MACE-MPA-0 (machine-learned potential) predicts that BaSr<sub>3</sub>Ti<sub>4</sub>O<sub>12</sub> (No. 123) has an E<sub>f</sub> of -3.28 eV atom⁻¹.
MACE-MPA-0 (machine-learned potential) gives Ti2NbSb (P4/mmm) a volume of 18.3 Å3/atom.
mBJ gives In<sub>3</sub>AlAs<sub>2</sub>Sb<sub>2</sub> (No. 35) (under uniaxial strain of -0.5% in the [010] direction) a calculated E<sub>g</sub> of 0.59 eV.
PBEsol gives alpha-Ge<sub>3</sub>N<sub>4</sub> ((11-20) in-plane biaxial strain of +1.2%) (remark: doubtful: the cell isn't fully relaxed) a lowest q = 0 optical phonon frequency ν<sub>opt</sub> (minus sign if imaginary) of 113.1 1/cm, an average electronic part of the relative permittivity of 5.271 and a long-wavelength index of refraction (isotropic average) of 2.296. Measurements on unstrained Ge3N4 (Fd-3m) find a refractive index of 2.4 (Brillouin scattering combined with laser ultrasonics).
PBEsol+DMFT predicts that PtV<sub>2</sub>S<sub>4</sub>Se<sub>2</sub> (No. 12) (at the lattice parameters of PtNb<sub>2</sub>S<sub>4</sub>Se<sub>2</sub>) has a largest lasting magnetic moment of any d shell in the paramagnetic regime of 0.094 Bohr magnetons, a largest instantaneous d-shell moment m<sub>inst</sub> of 1.768 Bohr magnetons and a mass enhancement factor of 1.118.
LDA predicts that GeTeSe (No. 156) has a density of states within about 0.4 eV of the Fermi energy of 0.558 states/eV per atom and an ω<sub>max</sub>(Γ) of the simulation cell of 188.2 1/cm.
r²SCAN gives Cd<sub>2</sub>HgZnS<sub>4</sub> (No. 160) a density of 5.349 g/cc, a mean distance to the closest neighbouring atom of 2.466 angstrom, an a of 4.064 angstrom, a c-axis length of 40.30 angstrom and a mean distance between the sulfur site and the 4 closest atoms of 2.502 angstrom.
LDA predicts that In2B3As2Sb3 (R3m) has a volume of 20.8 Å3/atom.
SCAN+rVV10 gives CsRbF<sub>2</sub> (No. 123) a hole conductivity effective mass (directional harmonic mean) of 2.722 mₑ.
rVV10 gives Mn<sub>3</sub>VSe<sub>8</sub> (No. 164) a density of states within about 0.4 eV of the Fermi energy of 0.593 states/eV per atom, a near-E<sub>F</sub> spin polarization of 19.01 %, a G<sub>VRH</sub> of 18.68 GPa, a polycrystalline Young's modulus (Hill) of 48.32 GPa, a c<sub>11</sub> of 89.85 GPa and a c<sub>12</sub> of 23.14 GPa.
PBEsol predicts that Pb<sub>2</sub>Mn<sub>2</sub>S<sub>3</sub>Te (No. 6) (remark: not the ground state) has an E<sub>f</sub> of -0.30 eV atom⁻¹.
r2SCAN+D3(BJ) gives CsKGa<sub>2</sub>S<sub>4</sub> (No. 97) a calculated E<sub>g</sub> of 3.30 eV.
MS-PBEl predicts that CoAsS4 (C2/m) has a conduction-band effective mass of 1.88 mₑ.
r²SCAN gives Sn<sub>2</sub>PbSi (No. 122) a volume of 32.3 Å3/atom.
r²SCAN predicts that SrS (No. 160) has a lowest q = 0 optical phonon frequency ν<sub>opt</sub> (minus sign if imaginary) of 93.59 1/cm, a lattice thermal conductivity at 300 K, averaged over x, y and z of 5.776 W/m·K, a κ<sub>L</sub> (⊥ c, 300 K) of 5.999 W/m·K, a lattice thermal conductivity parallel to c (300 K) of 5.330 W/m·K and an average lattice thermal conductivity of the isotopically pure crystal at 300 K of 5.809 W/m·K.
PBEsol gives Y<sub>2</sub>ZnIn (No. 123) (under uniaxial strain of +1.2% in the [001] direction) a lowest q = 0 optical phonon frequency ν<sub>opt</sub> (minus sign if imaginary) of 102.2 1/cm.
HISS+SOC predicts that Rb<sub>2</sub>Ag<sub>2</sub>HfS<sub>4</sub> (No. 21) has a lowest q = 0 optical phonon frequency ν<sub>opt</sub> (minus sign if imaginary) of 14.96 1/cm.
PBEsol gives Zn5S4Te (P3m1) (remark: without LO-TO splitting) a highest Γ-point phonon frequency of 338 1/cm.
HSE06 predicts that Ti<sub>2</sub>Au<sub>3</sub> (No. 129) has a volume of 16.8 Å3/atom.
r²SCAN predicts that BaScAgS<sub>2</sub>Se (No. 63) (pressurized to 2 GPa) has a lowest q = 0 optical phonon frequency ν<sub>opt</sub> (minus sign if imaginary) of 46.28 1/cm, an average electronic part of the relative permittivity of 6.957 and a long-wavelength index of refraction (isotropic average) of 2.638.
SOGGA gives cubic ReO3 (Pm-3m) (at 3 GPa) a density of states within about 0.2 eV of the Fermi energy of 0.212 states/eV per atom, an average Fermi velocity of 8.952 10⁵ m/s, a direction-averaged Drude plasma frequency of 5.835 eV and a (ρλ)_avg over directions of 12.93 10⁻¹⁶ Ω m². Measurements on ReO3 (Pm-3m) find a plasma energy of 5.5 eV (by Drude analysis of optical data, on a bulk sample).
WC gives PbCrF<sub>6</sub> (No. 166) a total magnetic moment per atom of 0.25 μB per atom.
LDA gives WCo2B4 (Immm) a volume of 7.9 Å3/atom.
PET-OMat-S (machine-learned potential) predicts that Sc<sub>2</sub>NbSiO<sub>7</sub> (No. 8) has a G<sub>VRH</sub> of 39.48 GPa, a polycrystalline Young's modulus (Hill) of 106.8 GPa, a Poisson's ratio (Hill) of 0.353, a speed of sound (longitudinal, polycrystalline) of 6.881 km s⁻¹, a polycrystalline transverse sound velocity of 3.279 km s⁻¹ and a Debye temperature derived from elastic moduli of 463.8 K.